Crystal	Symmetry	Method	Calculated VBM–CBM gap [eV]	measured
N36 Pb1 Sb3	P1, No. 1	r²SCAN+rVV10	1.00	-
O20 Pd1 Ti9	I-4, No. 82	HSE06	3.21	-
rhenium heptoxide (Re2O7)	P212121, No. 19	HSE06	4.27	-
BaCu2GeSe2S2	P3121	DD-r²SCANH with spin-orbit coupling	2.02	-
Al1 In1 O5 Sr2	Ima2, No. 46	HSE06	3.39	-
Cu3Al4SbSe6	R3	r2SCAN	1.68	-
Cu1 Pt1 Zn2	I4/mmm, No. 139	r²SCAN+rVV10	0.00	-
Hf1 Lu7 O48 Sb1 W11	P1, No. 1	HSE06	5.58	-
Li2BeGeS4	I-4	G0W0 with spin-orbit coupling	4.67	-
Li2BaMg2GeTe2	R-3m	HSE06	0.87	-
ε-Ag3Sn	Pmmn, No. 59	r2SCAN	0.00	band gap = 0 eV (a metal, no gap)
CsAlSi4Te10	I-4	HSE06	2.35	-
Al1 Ba1 Ga1 Ir2	P4/nmm, No. 129	HSE06	0.00	-
cubic gallium antimonide	-	HSE06	0.75	band gap = 0.72 eV (sphalerite, at Γ)
Ag1 B1 Cu1 Ga1 S4	I-4, No. 82	r²SCAN+rVV10	2.01	-
Br1 Mg1 Sb1 Sr1	R-3m, No. 166	HSE06	2.06	-
In1 S2 Sc1	P63/mmc, No. 194	r2SCAN	0.67	-
Lu15IrO24	C2	HSE06	3.38	-
Ba7 La1 O24 W4 Zn4	P-43m, No. 215	r2SCAN	0.00	-
Cu3 La3 P4	R-3m, No. 166	r2SCAN	0.00	-
Bi4 Ni2 Pb2 Tl1	Pmn21, No. 31	r2SCAN	0.00	-
Cs2TeO4	Pnma	DD-r²SCANH with spin-orbit coupling	7.20	-
SRO (SrRuO3)	Cmcm, No. 63	r2SCAN	0.39	SrRuO3 (Pnma): band gap = 0 eV (a metal, no gap)
Al7 Ga8 Mg7 Mn1 O32 Sc1	P1, No. 1	HSE06	3.63	-